- SiC (Cmmm), at 9 GPa: GFN1-xTB (tight binding) lowest optical phonon frequency at Γ (imaginary shown as negative) 222.5 cm-1
- vanadium diphosphide (VP2) (P6/mmm): SevenNet-l3i5 (machine-learned potential) lowest optical phonon frequency at Γ (imaginary shown as negative) -112.1 cm-1
- Li2YO6I (R-3), at 8 GPa: DFT-PBEsol lowest optical phonon frequency at Γ (imaginary shown as negative) 162.6 cm-1, mean clamped-ion dielectric constant 3.732, mean long-wavelength refractive index 1.932, birefringence (n_e − n_o) 0.029
- Nb2W2CN3 (Pmm2): PET-OMAD-S (machine-learned potential) lowest optical phonon frequency at Γ (imaginary shown as negative) 104.8 cm-1
- CdCu2SiSe4 (I-42m): DFT (LDA) lowest optical phonon frequency at Γ (imaginary shown as negative) 46.28 cm-1
- K5AuO2S (P4/mmm): HSE03+SOC lowest optical phonon frequency at Γ (imaginary shown as negative) 50.95 cm-1
- MgHg3SSe2Te (Cm), +2.4% biaxial strain in the (100) plane: DFT (r2SCAN) lowest optical phonon frequency at Γ (imaginary shown as negative) 20.89 cm-1
- K2NiF4-type distrontium titanate: DFT-PBEsol lowest optical phonon frequency at Γ (imaginary shown as negative) 113.7 cm-1, orientation-averaged phonon thermal conductivity at room temperature 5.553 W/m·K, basal-plane (⊥ c) lattice thermal conductivity at room temperature 6.004 W/m·K, lattice thermal conductivity κ_L along c at room temperature 4.651 W/m·K, average κ_L at room temperature (isotopically pure) 5.572 W/m·K; vs experiment: Sr2TiO4 (I4/mmm): thermal conductivity = 2.9 W/(m K) (film, 200 nm, along c, 295 K, time-domain thermoreflectance)